DFT results

When MnPd [P4/mmm] ((001) biaxial strain, ε = +1%) is calculated with DFT (LDA) (remark: not the ground state), the cell volume per atom is 13.9 A^3/atom. In the lab, unstrained MnPd (P4/mmm) shows a volume of 14.84 Å³/atom (diffraction).